{"compound": "Co4 Fe3 Ni5", "space_group": "Pmmm", "method": "DFT-PBE", "density of states within about 0.4 eV of the Fermi energy [states/eV per atom]": 0.867, "spin polarisation of the electronic states near the Fermi level [%]": -53.62, "maximum site-projected spin moment [μB]": 2.781}
{"compound": "zinc-blende LiBr", "method": "RPBE+D3", "calculated smallest valence-to-conduction band gap at the same k-point [eV]": 5.316, "experiment": "LiBr (Fm-3m): band gap 7.6 eV"}
{"compound": "Ag1 Re1", "space_group": "Cmmm", "method": "DFT-PBE", "E_f [eV/atom]": 0.7}
{"compound": "Ga1 In2 P3", "space_group": "Cm", "system": "biaxial ε_∥ = -0.5%, (001) plane", "method": "PBE0@PBE", "calculated smallest valence-to-conduction band gap at the same k-point [eV]": 2.321}
{"compound": "2H-AlP", "method": "PET-OMat-S (machine-learned potential)", "volume per atom [Å³/atom]": 21}
{"compound": "Ge1 O6 Pb1 W1", "space_group": "P2", "method": "DFT-PBE", "remark": "doubtful: it includes the strain energy of another functional's geometry", "E_f [eV/atom]": -1.6}
{"compound": "Al1 Zn1", "space_group": "Cm", "method": "PET-MAD-S 1.6 (machine-learned potential)", "volume per atom [Å³/atom]": 15}
{"compound": "Ti4NiP", "space_group": "P4/mcc", "method": "DFT (LDA)", "density of states within about 0.4 eV of the Fermi energy [states/eV per atom]": 1.040}
{"compound": "Cd2 Mg1 O5 Zn2", "space_group": "C2/m", "method": "DFT-PBE", "ρ [g cm⁻³]": 6.605, "nearest-neighbor distance averaged over all atoms [Å]": 2.153, "lattice constant a [Å]": 10.00, "cell length b [Å]": 4.552, "c-axis lattice parameter [Å]": 7.114, "angle β between the conventional lattice vectors a and c [°]": 134.4}
{"compound": "Ge1 Pd2 Si1", "space_group": "Pmc2₁", "method": "DFT-PBE", "density of states within about 0.2 eV of the Fermi energy [states/eV per atom]": 0.255}
{"compound": "Hg2 S1 Te1", "space_group": "P3m1", "system": "biaxial ε_∥ = +1%, (0001) plane", "method": "Stillinger-Weber (force field)", "elastic strain energy [meV atom⁻¹]": 1.341, "avg. in-plane stress (+ = tension) [GPa]": 0.746}
{"compound": "As2 Li5 Mo1 N1", "space_group": "P4/mmm", "method": "DFT (r2SCAN)", "calculated band gap E_g [eV]": 0.0}
{"compound": "cubic Co₃O₄", "system": "3 GPa", "method": "DFT-PBEsol", "maximum site-projected spin moment [μB]": 2.165, "experiment": "Co3O4 (spinel, Fd-3m): ordered moment 3.26 μB (for Co, 4.2 K, Co2+ on tetrahedral A sites)"}
{"compound": "Hg1 Se2 Zn1", "space_group": "R-3m", "system": "in the PbZnSe₂ lattice", "method": "DFT (r2SCAN)", "density of states within about 0.2 eV of the Fermi energy [states/eV per atom]": 0.382}
{"compound": "Br3 I3 K2 W1", "space_group": "R3m", "method": "DFT-PBE", "density of states within about 0.2 eV of the Fermi energy [states/eV per atom]": 1.191}
{"compound": "3C-SiC", "method": "GW (G₀W₀@PBE)", "calculated band gap E_g [eV]": 2.2, "experiment": "band gap 2.39 eV (cubic, 300 K)"}
{"compound": "YAlSe3", "space_group": "R-3c", "method": "PET-MAD-S 1.6 (machine-learned potential)", "volume per atom [Å³/atom]": 23}
{"compound": "Nb1 O3 Pb1", "space_group": "I4/m", "method": "DFT-PBEsol", "ρ [g cm⁻³]": 7.573, "nearest-neighbor distance averaged over all atoms [Å]": 1.984, "lattice constant a [Å]": 12.22, "c-axis lattice parameter [Å]": 4.090, "average of the 4 shortest interatomic distances from the Nb site [Å]": 1.976}
{"compound": "CaEuAl8", "space_group": "Cmmm", "method": "PET-OMat-S (machine-learned potential)", "softest optical mode frequency at q = 0 (negative if unstable) [cm-1]": 70.86}
{"compound": "Fe", "space_group": "I4/mmm", "system": "-3.6% biaxial strain in the (110) plane, other dimensions held", "method": "PET-OMat-S (machine-learned potential)", "remark": "doubtful", "elastic strain energy [meV atom⁻¹]": 42.03, "avg. in-plane stress (+ = tension) [GPa]": -20.94}
{"compound": "Ge1 Si1 Sn2", "space_group": "Pmm2", "method": "PBEsol+SOC", "density of states within about 0.2 eV of the Fermi energy [states/eV per atom]": 0.068}
{"compound": "Cd1 Te2 Zn1", "space_group": "P-4m2", "method": "DFT (r2SCAN)", "volume per atom [Å³/atom]": 32}
{"compound": "Se1 Sn2 Te1", "system": "two-dimensional structure, +3% equibiaxial in-plane strain", "method": "GLLB-SC", "electron effective mass m* [m_e]": 0.14}
{"compound": "ScNi2", "space_group": "Fd-3m", "method": "DFT (r2SCAN)", "density of states within about 0.2 eV of the Fermi energy [states/eV per atom]": 0.685}
{"compound": "orthorhombic ZnGeN₂", "system": "biaxial ε_∥ = -1%, (001) plane", "method": "DFT-PBE", "volume per atom [Å³/atom]": 12, "experiment": "unstrained ZnGeN2 (Pna21): volume 11.40 Å³/atom (diffraction)"}
{"compound": "Fe2 Hf1 O6 Pb1", "space_group": "R32", "system": "in the BaFe₂HfO₆ lattice", "method": "revTPSS", "density of states within about 0.2 eV of the Fermi energy [states/eV per atom]": 0.555, "spin polarisation of the electronic states near the Fermi level [%]": -41.20, "maximum site-projected spin moment [μB]": 2.955}
{"compound": "Al5 Co1 Cu1 Ir1 Ti2", "space_group": "Pm", "method": "DFT-PBEsol", "volume per atom [Å³/atom]": 14}
{"compound": "Al1 In1 Sb2", "space_group": "R-3m", "method": "DFT (r2SCAN)", "volume per atom [Å³/atom]": 26}
{"compound": "Co1 Pd1", "space_group": "P-3m1", "system": "under biaxial strain of -3% in the (0001) plane, other dimensions fixed", "method": "SevenNet-0 (machine-learned potential)", "remark": "not the ground state", "elastic strain energy [meV atom⁻¹]": 34.87, "avg. in-plane stress (+ = tension) [GPa]": -15.35}
{"compound": "Ge1 O6 Si2", "space_group": "C222", "system": "biaxial ε_∥ = -1.2%, (100) plane", "method": "DFT-PBEsol", "first-shell O bond distance (max.) [Å]": 1.745, "lattice strain Δd/d_0 of the (100) planes [%]": 1.201}
{"compound": "Ga2 Pt8 Te1", "space_group": "P4/mmm", "method": "DFT-PBEsol", "ρ [g cm⁻³]": 17.24, "nearest-neighbor distance averaged over all atoms [Å]": 2.721, "lattice constant a [Å]": 3.930, "c-axis lattice parameter [Å]": 11.40, "average of the 12 shortest interatomic distances from the Ga site [Å]": 2.758}
{"compound": "S3 Se1 Zr2", "space_group": "P3m1", "method": "GLLB-SC", "hole conductivity effective mass (directional harmonic mean) [m_e]": 0.372}